PBE+U run on alpha-NaVO2, +1.5% (001) biaxial strain (remark: not the ground state) finished: largest spin moment on one atom = 1.763 μB; vs lab value: unstrained NaVO2 (C2/m): ordered moment = 0.98 μB (powder, for V)